Computed values

According to PBE, Te in Pmma, No. 51 (remark: doubtful: it relaxed to a cell whose proportions differ from the given one's by over 8%) has a K_0 of 49 GPa. Measurements on Te (P3221) find a bulk modulus of 19 GPa.
According to PBE, LuTaO₄ in Cmmm, No. 65 has a K_0 of 183 GPa.
According to PET-OMAD-S (machine-learned potential), SnSi₅Ge₆ in Pm, No. 6 has a K_0 of 70 GPa.
At the PBEsol level, Si shows a K_0 of 94 GPa. Experiment gives it a bulk modulus of 102 GPa (diamond structure, single crystal).
According to PBEsol, Lu₂InGaO₆ in P6̄m2, No. 187 has a K_0 of 174 GPa.
According to GFN1-xTB (tight binding), Al₄P₃N in P4̄3m, No. 215 has a K_0 of 74 GPa.
At the MACE-MPA-0 (machine-learned potential) level, HfVZr₂S₈ in C2/m, No. 12 shows a K_0 of 40 GPa.
At the LDA level, alpha-SnO in P4/nmm (started as Cmce) shows a K_0 of 46 GPa. When SnO (P4/nmm) is measured, the bulk modulus is 35 GPa (powder, energy-dispersive X-ray diffraction under pressure).
At the Stillinger-Weber (force field) level, CdHg4S5 in I-4m2 shows a K_0 of 67 GPa.
At the PET-MAD-S 1.6 (machine-learned potential) level, Cs₄SnS₄ in P4̄3m, No. 215 shows a K_0 of 15 GPa.
At the PBE level, Cd2MgS2Se in P3m1 shows a K_0 of 51 GPa.
According to PBEsol, ordered Sn₀.₅Ge₀.₂₅Si₀.₂₅ in P4̄m2, No. 115 has a K_0 of 57 GPa.